{"compound": "Ir3PtAg", "space_group": "R3m, No. 160", "system": "P = 2.5 GPa", "method": "SevenNet-l3i5 (machine-learned potential)", "volume [Å³ per atom]": 15.2}
{"compound": "BeSiSb2", "space_group": "Aem2, No. 39", "method": "TM", "volume [Å³ per atom]": 24.0}
{"compound": "Ti6NbAl5", "space_group": "P2/m, No. 10", "system": "P = 12 GPa", "method": "DFT-PBEsol", "volume [Å³ per atom]": 14.8}
{"compound": "CuAu2Sb", "space_group": "Pmmm, No. 47", "method": "r2SCAN-L", "volume [Å³ per atom]": 20.7}
{"compound": "C11H17NO3", "space_group": "P1", "system": "at 2 GPa", "method": "rVV10", "volume [Å³ per atom]": 7.4, "measured": "C11H17NO3 (P1) at ambient pressure: volume = 8.79 Å³/atom (150 K, diffraction)"}
{"compound": "antiperovskite Co4N", "system": "P = 8 GPa", "method": "DFT-r2SCAN", "volume [Å³ per atom]": 9.9}
{"compound": "Zr2Sn2S5Se3", "space_group": "P3m1", "system": "at 2 GPa", "method": "rev-vdW-DF2", "volume [Å³ per atom]": 22.5}
{"compound": "Fe3CoAl4", "space_group": "P4/mmm, No. 123", "system": "P = 8 GPa", "method": "MACE-MPA-0 (machine-learned potential)", "volume [Å³ per atom]": 11.1}
{"compound": "Na3Ba3As2Bi", "space_group": "P-62m", "system": "at 1.5 GPa", "method": "BEEF-vdW", "volume [Å³ per atom]": 31.6}
{"compound": "Gd3InO", "space_group": "Pm-3m, No. 221", "method": "MACE-MPA-0 (machine-learned potential)", "volume [Å³ per atom]": 23.2}
{"compound": "Ni5CdP", "space_group": "P4/mmm", "method": "DFT (LDA)", "volume [Å³ per atom]": 11.7}
{"compound": "scheelite-type YVO4", "system": "biaxially strained by +2.4% in the (100) plane", "method": "DFT-r2SCAN", "volume [Å³ per atom]": 12.1, "measured": "unstrained YVO4 (I41/amd): volume = 13.28 Å³/atom (diffraction)"}
{"compound": "ZrCoAs", "space_group": "P4/nmm, No. 129", "method": "DFT-HSE06", "volume [Å³ per atom]": 17.4}
{"compound": "NaLaZr2O6", "space_group": "C2/c", "method": "DFT-HSE06", "volume [Å³ per atom]": 17.0}
{"compound": "Ba2Bi2O5", "space_group": "Ima2", "system": "-1.5% biaxial strain in the (001) plane", "method": "DFT-PBEsol", "volume [Å³ per atom]": 19.0}
{"compound": "Cd2SnSiP4", "space_group": "I-4, No. 82", "method": "PET-OMAD-S (machine-learned potential)", "volume [Å³ per atom]": 22.9}